Simulation summary

formula; space group; system; method; result; observed
wurtzite zinc telluride; -; under uniaxial strain of -1.5% in the [11-20] direction; DFT-PBEsol; "lowest optical phonon at the zone centre (negative if imaginary) 39.93 cm⁻¹; mean lattice thermal conductivity at 300 K 17.51 W/(m K); lattice thermal conductivity across the c axis at 300 K 17.39 W/(m K); lattice thermal conductivity along the c axis at 300 K 17.77 W/(m K); mean lattice thermal conductivity at 300 K with a single isotope of each element 18.19 W/(m K)"; "unstrained ZnTe (F-43m): thermal conductivity 18 W/(m K) (300 K), thermal conductivity 13.21 W/(m K) (295 K, photopyroelectric diffusivity and effusivity); unstrained ZnTe (cubic, F-43m): thermal conductivity 0.18 W/(cm K), or 18 W/(m K) (300 K)"
Pt-Au compound Pt5Au; P4/mmm; -; DFT-HSE06; lowest optical phonon at the zone centre (negative if imaginary) 52.57 cm⁻¹; -